- Ag₈CoSn₃Te₄S₈ in Fmm2: r2SCAN+rVV10 atomic volume 25.7 A^3/atom
- Na₃Mn₅Ge₆O₂₀ in P1̄: r2SCAN+U atomic volume 12.0 A^3/atom
- Ba₇CdAl₁₆O₃₂ in P1, non-spin-polarized: r2SCAN0 atomic volume 14.6 A^3/atom
- Rb3ScV2O8 in P-3m1: r2SCAN atomic volume 16.4 A^3/atom
- BaAu₂SnS₄ in C222₁: r2SCAN+rVV10 atomic volume 25.2 A^3/atom
- NbPdTe₂ in P2₁/c: r2SCAN+rVV10 atomic volume 24.5 A^3/atom
- NaGaP in C2/m: r2SCAN+rVV10 atomic volume 21.8 A^3/atom
- CoNi₄₇Ge₁₆ in I4/mmm: r2SCAN atomic volume 11.0 A^3/atom
- MgHg₃Te₄ in P4̄3m: SCAN atomic volume 34.0 A^3/atom
- Fe2Zn3 in I4/mmm: r2SCAN atomic volume 12.8 A^3/atom
- KAgSe in P4/nmm: HSE06 atomic volume 26.5 A^3/atom; vs measured: volume = 25.84 Å³/atom (diffraction)
- ZrSeS2 in P21/m: optB86b-vdW atomic volume 22.1 A^3/atom
- Hf₅CuPb₃ in P6₃/mcm: r2SCAN atomic volume 21.1 A^3/atom
- AgCdAlTe₃ in Cc: r2SCAN atomic volume 32.2 A^3/atom
- Ca₂ZnGe in P2₁/m: r2SCAN atomic volume 24.9 A^3/atom
- MgZnTeS in P3m1: r2SCAN+rVV10 atomic volume 25.5 A^3/atom